DFT results

According to PBEsol, Li2IrReO6 (space group R3) (+1% biaxial strain in the (0001) plane) has an energy relative to the unstrained structure of 0.999 meV/atom and a direction-averaged in-plane stress σip (positive for tension) of 1.909 GPa. At the rVV10 level, InBN2 (space group P-6m2) (remark: without LO-TO splitting) shows a highest Γ-point phonon frequency of 865 cm⁻¹. According to PBE, RuNbN2 (space group P3m1) (at 3 GPa) has an average volume per atom of 12.4 Å3/atom. According to PBE+D3(BJ), Zn2SbBr (space group P3m1) (uniaxially strained by +1% along [1-100]) has an average volume per atom of 28.8 Å3/atom. At the LAK level, La2YAl3O9 (space group P4/mmm) (+0.75% (001) biaxial strain) shows an average electron effective mass of 0.54 m_0. At the PBEsol level, CuCNS (space group P6_3mc) (remark: without LO-TO splitting) shows a highest Γ-point phonon frequency of 2197 cm⁻¹. When CuCNS (3-layer polytype, R3m) is measured, the highest zone-centre phonon is 2173 cm⁻¹ (powder, Raman). At the rev-vdW-DF2 level, PtBrCl (space group Cc) shows a ρ_calc of 6.811 g cm⁻³, an average nearest-neighbour interatomic distance of 2.375 Å, a cell length a of 12.17 Å, a b of 3.763 Å, a cell parameter along the c axis of 6.823 Å and a β (conventional cell) of 104.3 °. According to LDA, AlBAs2 (space group Amm2) (remark: doubtful: it includes the strain energy of another functional's geometry) has an E_f of 0.44 eV/atom.